Simulation summary

| crystal | symmetry | system | theory | remark | highest Γ-point phonon frequency [cm⁻¹] | measured |
|---|---|---|---|---|---|---|
| ordered HgSe0.5Te0.5 | P3m1 | - | MACE-MPA-0 (machine-learned potential) | without LO-TO splitting | 137 | - |
| ordered Mg0.25Zn0.75O | P3m1 | +1.2% biaxial strain in the (11-20) plane | rigid-ion Morse (force field) | without LO-TO splitting | 672 | - |
| CdHgS2 | P3m1 | - | PBE | without LO-TO splitting | 274 | - |
| rock-salt CsF | Fm-3m | - | PBE | without LO-TO splitting | 103 | CsF (Fm-3m): highest zone-centre phonon = 127 cm⁻¹ (film, far-infrared transmission) |
| ordered CdSe0.5Te0.5 | P3m1 | +1.6% biaxial strain in the (0001) plane, other dimensions held | bond-order (force field) | without LO-TO splitting | 207 | - |
| galena (PbS) | Fm-3m | +1% biaxial strain in the (001) plane | PET-OMat-S (machine-learned potential) | without LO-TO splitting | 44 | unstrained PbS (Fm-3m): highest zone-centre phonon = 65.04 cm⁻¹ (300 K, zone-centre TO phonon) |
| tungsten ditelluride (WTe2) | - | isolated sheet | PBE | without LO-TO splitting | 236 | - |
| SnPtSe2S2 | - | sheet, +1.5% biaxial strain in its plane | PBEsol | without LO-TO splitting | 322 | - |
| rock-salt ZrN | Fm-3m | +1% biaxial strain in the (001) plane | PBEsol | without LO-TO splitting | 508 | - |
| InScN2 | R3m | - | LDA | without LO-TO splitting | 605 | - |
| lithium orthoantimonate (Li3SbO4) | Pmn2_1 | - | PET-OMAD-S (machine-learned potential) | without LO-TO splitting | 722 | - |
| K3Nb2O9Ta | Amm2 | - | MACE-MPA-0 (machine-learned potential) | without LO-TO splitting | 846 | - |
| spinel cadmium chromium sulfide | - | +0.5% biaxial strain in the (001) plane | PBE | without LO-TO splitting | 365 | unstrained CdCr2S4 (cubic spinel, Fd-3m): highest zone-centre phonon = 396 cm⁻¹ (single crystal, Raman scattering) |
| InScAl2O6 | I-42m | - | PBEsol | without LO-TO splitting | 876 | - |
| AsGaInSb | R3m | - | PBEsol | without LO-TO splitting | 240 | - |
| AsGaInP | R3m | +1.5% biaxial strain in the (0001) plane | PBE | without LO-TO splitting | 320 | - |